Computed values

CdI2-type hafnium diselenide, +4.5% uniaxial strain along [1-100], other dimensions held by HSE06+D3 (remark: doubtful: two programs disagree under rev-vdW-DF2) → total energy per atom referenced to zero strain 17.81 meV/atom
TiFe4Ir in F-43m, no. 216, -1.2% uniaxial strain along [001] by PBEsol → density of states N(E) averaged over approximately E_F ± 0.2 eV 1.204 states/eV per atom, degree of spin polarisation around E_F -11.92 %, largest local magnetic moment (spin contribution) 1.676 μB, magnetocrystalline anisotropy energy (MAE, easy axis positive) 0.017 meV/atom, magneto-crystalline anisotropy energy (MAE) per volume (positive values favour an easy axis) 0.236 MJ/m³, M_orb for the most magnetic atomic species 0.080 μB
Li3AsSSe3 in Cm, no. 8, Cm order with 50% unlike pairs by HSE06 → calculated band-gap energy 2.57 eV
Rh3Co4Ru in Cm, no. 8 by HSE06 (remark: doubtful: it includes the strain energy of another functional's geometry) → ΔE_f -0.07 eV per atom
Mg3Sn4GeO8 in Pm, no. 6, at 3 GPa by rev-vdW-DF2 → average volume per atom 15.2 Å3/atom
V6Ni3Pt in Amm2, no. 38, at 8 GPa by vdW-DF-C09 → density of states N(E) averaged over approximately E_F ± 0.2 eV 0.948 states/eV per atom
Sr2VGeO6 in Fm-3m, no. 225, +2.25% shear strain between [001] and [110] by r2SCAN (remark: doubtful) → total energy per atom referenced to zero strain -1.094 meV/atom, shear stress τ 3.028 GPa
Ba5AgZn4 in P4/mmm, no. 123 by PET-MAD-S 1.6 (machine-learned potential) → bulk modulus B_0 26 GPa
MgPd6Ga in P4/mmm, no. 123 by PBEsol → elastic constant C33 199.6 GPa, elastic constant C44 77.19 GPa, Voigt-Reuss-Hill Poisson ratio ν_VRH 0.378
Pd3In in Pm-3m, no. 221 by PET-MAD-S 1.6 (machine-learned potential) → longitudinal sound speed in the polycrystalline material 4.209 km/s, transverse elastic wave velocity in the polycrystal 2.045 km/s, Debye temperature from elastic constants 271.5 K
matlockite-type gadolinium oxychloride, -1.5% uniaxial strain along [001] by PBEsol → total magnetic moment per atom 2.33 Bohr magnetons per atom
PtAu2AgIn2 in R3m, no. 160, at 1.5 GPa by r2SCAN → density of states N(E) averaged over approximately E_F ± 0.2 eV 0.362 states/eV per atom
Sr2PtPdPb4 in Amm2, no. 38 by PBEsol → ΔE_f -0.55 eV per atom
α-tantalum hemicarbide in P-3m1, no. 164, +1.5% biaxial strain in the (11-20) plane by r2SCAN (remark: doubtful) → mean Fermi speed 4.336 10⁵ m/s
Ta2SnO6 in C2/m, no. 12, -0.8% biaxial strain in the (001) plane by r2SCAN → a-axis length 9.936 Å, lattice parameter b 3.822 Å, unit-cell edge length c 7.502 Å, D_calc 7.381 g/cc, mean distance to the closest neighbouring atom 1.946 Å, minimum first-shell coordination distance d_min of Sn 2.473 Å
hydrogen bromide phase III, +1.2% biaxial strain in the (001) plane by HSE06@PBE → calculated E_g (direct) 5.908 eV
Sr2PbTiO6 in P4mm, no. 99 by PBEsol → D_calc 6.226 g/cc, mean distance to the closest neighbouring atom 2.095 Å, a-axis length 3.931 Å, unit-cell edge length c 9.083 Å, mean distance d_avg of the 6 nearest atoms from the Pb site 2.217 Å
Ir3Si in I4/mcm, no. 140, +4.5% biaxial strain in the (001) plane by PET-OMAD-S (machine-learned potential) → total energy per atom referenced to zero strain 67.94 meV/atom, average in-plane stress (tensile positive) 15.13 GPa
Ta2W3C2N3 in Amm2, no. 38 by BLYP → density of states N(E) averaged over approximately E_F ± 0.2 eV 0.192 states/eV per atom
GeSe2 (germanium diselenide) in I-42d, no. 122, at 2 GPa by mBJ → calculated E_g (direct) 2.632 eV [measured: GeSe2 (P21/c) at ambient pressure: band gap = 2.5 eV (crystalline)]
C14H16Cu2N8S4 in P-1, no. 2, at 0.5 GPa by CHGNet 0.3.0+D3(BJ) (machine-learned potential) → lowest Γ-point phonon frequency excluding acoustic modes (imaginary reported as negative) 48.74 1/cm
LaNiNb2O7F in P4/mmm by r2SCAN → ΔE_f -2.80 eV per atom
YIrP in P-6m2, no. 187 by vdW-DF2 → lowest Γ-point phonon frequency excluding acoustic modes (imaginary reported as negative) 87.00 1/cm
LaAuCuGa2 in P4/nmm, +0.5% biaxial strain in the (001) plane by SevenNet-l3i5 (machine-learned potential) → total energy per atom referenced to zero strain 0.222 meV/atom, average in-plane stress (tensile positive) 0.349 GPa
Pb5Si8C in R3m, no. 160 by SevenNet-0 (machine-learned potential) → ΔE_f 0.42 eV per atom
LiNbO3 (lithium niobate) in R3m, no. 160 by HSE06 → ΔE_f -2.57 eV per atom [measured: LiNbO3 (rhombohedral, R3c): formation enthalpy = -1342 kJ/mol (powder, 298 K, oxide melt solution calorimetry with thermochemical cycle)]
ScZn3AlO6 in R3m, no. 160, at 3 GPa by mTASK → calculated band-gap energy 3.69 eV
CoIr3 in Pm-3m, +2.4% biaxial strain in the (001) plane, other dimensions held by vdW-DF-C09 → density of states N(E) averaged over approximately E_F ± 0.2 eV 1.523 states/eV per atom, mean Fermi speed 3.825 10⁵ m/s, total energy per atom referenced to zero strain 36.50 meV/atom, average in-plane stress (tensile positive) 16.42 GPa
Ge2N2O in Cmc21, no. 36, -1.5% uniaxial strain along [100] by BLYP → calculated E_g (direct) 3.188 eV
ZnSnAs2 in Ama2 by HSE06 (remark: doubtful: it includes the strain energy of another functional's geometry) → energy relative to the ordered I-42d structure 22.41 meV/atom
HfSn2SSe5 in P3m1, no. 156, +1.5% uniaxial strain along [1-100] by HSE06+D3 → electron effective mass 0.41 m_e
Mn3NbZn8 in P3m1, no. 156, at 10 GPa by PBEsol → a-axis length 4.771 Å, unit-cell edge length c 7.686 Å, D_calc 8.558 g/cc, mean distance to the closest neighbouring atom 2.463 Å